DFT results

MACE-MPA-0 (machine-learned potential) predicts that Ni2Co5CuAl8 (space group Amm2) has a volume of 11.9 Å³/atom. DFT (PBEsol) predicts that a (100)-oriented slab of Ca2Pd2Bi (thickness t ≈ 8 Å (ordered-cell indices), Mg substitution at the outermost Ca sites) has a mean distance to the nearest neighbour of 2.724 Å, a height between the outermost atoms of 5.993 Å and a distance from a replaced site to the nearest atom of the rest of the film of 2.614 Å. In experiments on Sn3O4 (P21/c), the band gap is 2.46 eV (powder, nanostructure, UV-vis diffuse reflectance). HSE06+D3 predicts that a freestanding sheet of Sn3O4 (space group P21/c) (1-layer) has a calculated band gap of 3.73 eV. DFT (PBEsol) predicts that the point defect Si_Sb (7-fold site) in BaSbH (space group P1) (1 out of 12) has a lattice constant a of 5.351 Å, a lattice constant b of 5.419 Å, a lattice constant c of 6.505 Å, a mean distance from the doped site to its nearest neighbour of 2.670 Å and a change in volume per atom of -1.213 %. r2SCAN meta-GGA gives the point defect Y_Mg (4-fold site) in Mg2SiO4 (space group Cmc21) (1 out of 12) a substitution energy of 2.08 eV. PBEsol+D3 gives the neutral point defect V_Ag in CsRbAgSb (space group P21/m) (32-atom host supercell, chemical potentials taken from the elemental phases) (remark: doubtful: it includes the strain energy of another functional's geometry) a defect formation energy of 0.83 eV. optB88-vdW gives the neutral point defect V_Se (site 5 of 5) in W2Mo3S5Se5 (space group Cm) (30-atom host supercell, chemical potentials taken from the elemental phases) (remark: doubtful: it includes the strain energy of another functional's geometry) a defect formation energy of 2.40 eV. PET-OMat-S (machine-learned potential) predicts that the neutral point defect In_Mg (13-fold site) in Mg6ZnIn2 (space group P-62m) (27-atom host supercell, chemical potentials taken from the elemental phases) has a defect formation energy of 0.28 eV. WC gives the (1 0 0) Ta8Ag surface (space group I4/mmm) (slab thickness = 9.6 Å) (remark: doubtful: it includes the strain energy of another functional's geometry) a surface energy of 3.43 J/m2. MACE-MPA-0 (machine-learned potential) gives HfAgAu7 (space group Fmm2) an elastic Debye temperature of 148.8 K. PBEsol+DMFT gives Mo3VS6Se2 (space group P3m1) a largest lasting moment of a d shell in the paramagnet of 0.556 μB and a largest instantaneous moment of a d shell of 1.842 μB. DFT (PBEsol) gives the point defect Sb_Rh in ZnRhF6 (space group R-3) (1 out of 4) a density of states within about 0.4 eV of the Fermi level of 0.508 states/eV per atom, a spin polarisation near the Fermi level of -40.70 %, a net spin moment of the cell of 2 μB and a largest spin moment on one atom of 0.399 μB. r2SCAN meta-GGA gives the point defect Al_Ir in A15 Cr3Ir (1 out of 8) a substitution energy of -0.21 eV. DFT-LDA predicts that the neutral point defect Rh_Al (8-fold site) in Rh3NiAl4 (space group P4/mmm) (periodic cell with 32 atoms) has a density of states within about 0.4 eV of the Fermi level of 0.475 states/eV per atom. r2SCAN meta-GGA gives MoSi3C4 (space group Fmm2) (remark: doubtful: a label or description may not fit the structure that was computed) a lattice constant a of 6.351 Å and a lattice constant b of 6.352 Å. DFT (PBEsol) gives Zr2W2C3 (space group R-3m) a density of states within about 0.2 eV of the Fermi level of 0.364 states/eV per atom, a shear modulus (Hill average) of 144.6 GPa, a Young's modulus (Hill average) of 369.8 GPa, an elastic constant C11 of 494.0 GPa, an elastic constant C12 of 127.6 GPa and an elastic constant C13 of 196.1 GPa. HSE06 hybrid DFT predicts that SrZn2F6 (space group P-31m) has a calculated widest gap near the Fermi level of 7.131 eV and a calculated gap between filled and empty levels of 7.131 eV. MS-B86bl gives Ta6NbN7 (space group Pm) a density of states within about 0.4 eV of the Fermi level of 0.058 states/eV per atom. MS-PBEl gives the (1 1 0) D03 V3Al surface (slab thickness = 6.4 Å) a work function of 4.47 eV. DFT (PBEsol) gives a (001)-oriented slab of RuInO4 (thickness t ≈ 8 Å (ordered-cell indices), S substitution at the outermost O sites) a net moment of 0.02 μB/atom. DFT (PBEsol) predicts that the point defect Pb_In in Yb2Pd2In (space group P4/mbm) (1 out of 6) has a substitution energy of 0.21 eV. r2SCAN meta-GGA gives the point defect Ir_Zn (site 1 of 8) in ZnS (space group P3m1) (dopant: Ir, 3.12%) (remark: doubtful: the moment doesn't fit the electron count, so bands are partly filled on this k-mesh) a net spin moment of the cell of 1.222 μB and a largest spin moment on one atom of 0.636 μB. r2SCAN+SOC predicts that the point defect Sc_Ir (13-fold site) in Ir3Si (space group I4/mcm) (1 out of 24) has a density of states within about 0.4 eV of the Fermi level of 0.548 states/eV per atom. optPBE-vdW gives the neutral point defect V_In in PdNi2InSb (space group P3m1) (periodic cell with 30 atoms) a density of states within about 0.4 eV of the Fermi level of 0.596 states/eV per atom. PET-OMat-S (machine-learned potential) gives Mg2YGa4 (space group C2/c) a volume of 20.1 Å³/atom. MACE-MPA-0 (machine-learned potential) gives Ta2MoIr3 (space group Pmc21) a transverse speed of sound in a polycrystal of 2.467 km/s and an elastic Debye temperature of 328.6 K. r2SCAN meta-GGA predicts that CaMg2Au2 (space group P4/mmm) has a density of states within about 0.4 eV of the Fermi level of 0.433 states/eV per atom. r2SCAN+rVV10 gives the (1 1 0) CaAuAgIn surface (space group F-43m) (slab thickness = 9.8 Å) a work function of 3.31 eV. TPSSh gives AgRhF4 (space group C2/c) a calculated widest gap near the Fermi level of 2.414 eV and a calculated gap between filled and empty levels of 2.414 eV. vdW-DF-C09 gives a freestanding sheet of TaNiTe2 (space group Pmna) (1-layer) (remark: doubtful: it includes the strain energy of another functional's geometry) an energy of formation of -0.22 eV/atom. DFT (PBEsol) predicts that BaCoGa2 (space group P21/m) has a volume of 20.8 Å³/atom. r2SCAN meta-GGA predicts that the point defect Sr_Rb (site 2 of 2) in CsRb4I5 (space group R-3m) (1 out of 12) (remark: doubtful) has a substitution energy of 1.37 eV.